DFT results

Calculations on a 2D sheet of monoclinic MoReS3Se (Cm) (1 layer thick) with HSE06+D3(BJ) yield a computed energy band gap of 0.00 eV.
Calculations on the (101) surface plane of tetragonal Hf5Rh4Zn (P4/mmm) (12.9 Å thick film) with r²SCAN yield a computed energy band gap of 0.00 eV.
Calculations on the (110) surface plane of tetragonal Ca3MgAg2 (P4/mmm) (10.3 Å thick film) with HSE06 yield a computed energy band gap of 0.00 eV.
Calculations on Heusler MnFe2Al with vdW-DF-cx (remark: not the ground state) yield a computed energy band gap of 0.00 eV.
With HSE06, we obtain for trigonal IrCo4Ni3 (P3m1) a computed energy band gap of 0.00 eV.
Calculations on ZnGaNO (Pmc21) with HSE12s yield a computed energy band gap of 2.92 eV.
Calculations on tetragonal InAl5 (P4/mmm) with HSE06 yield a computed energy band gap of 0.00 eV.
Calculations on the (001) surface plane of orthorhombic BaSn2O3 (Imma) (15.4 Å thick film) with r²SCAN yield a computed energy band gap of 1.24 eV.
Calculations on epsilon-indium(II) selenide with rev-vdW-DF2 yield a computed energy band gap of 0.15 eV. In the lab, it shows a band gap of 1.31 eV (4 K, near-band-edge photoluminescence peak).
Calculations on the (101) surface plane of tetragonal FeBi2 (I4/mcm) (8.7 Å thick film) with HSE06 yield a computed energy band gap of 0.00 eV.
With PBEsol, we obtain for the (101) surface plane of tetragonal ordered Hf0.5Ti1.5Mn (P4/mmm) (8.6 Å thick film) a computed energy band gap of 0.00 eV.
Calculations on the (100) surface plane of monoclinic ZrNbNO3 (P21) (5.0 Å thick film) with HISS yield a computed energy band gap of 4.19 eV.
With HSE06, we obtain for triclinic CrGe2F6 (P-1) a computed energy band gap of 3.34 eV.
With PBEsol, we obtain for orthorhombic Ir4CuPd3 (C222) a computed energy band gap of 0.00 eV.
Calculations on Ba2Se3 (P-1) with r2SCAN+SOC yield a computed energy band gap of 1.56 eV.
With HSEsol, we obtain for a 2D sheet of rhombohedral InSbGeTe4 (R3m) (number of layers: 2) a computed energy band gap of 0.32 eV.
Calculations on monoclinic CdBe2S3 (Cc) with DSH yield a computed energy band gap of 4.42 eV.
Calculations on the (10-10) surface plane of hexagonal Zr3PtNi2Zn3 (P-62m) (18.0 Å thick film) with HSE06 yield a computed energy band gap of 0.00 eV.
Calculations on monoclinic MoVPtWSe8 (P2) with LDA yield a computed energy band gap of 0.00 eV.
With r2SCAN+SOC, we obtain for the (010) surface plane of orthorhombic SrPtZn (Pnma) (8.9 Å thick film) a computed energy band gap of 0.00 eV.
With HSE12s, we obtain for the (100) surface of Au2PdSn (I-4m2) (8.2 Å film) a computed energy band gap of 0.00 eV.
With r2SCAN+D3(BJ), we obtain for trigonal Zr3SSe5 (P31m) a computed energy band gap of 0.69 eV.
Calculations on the (110) surface of Ba2Bi2S5 (C2/m) (9.7 Å film) with vdW-DF-cx yield a computed energy band gap of 1.36 eV.
With HSE06, we obtain for the (110) surface of ZrRhZnIn (F-43m) (6.9 Å film) a computed energy band gap of 0.00 eV.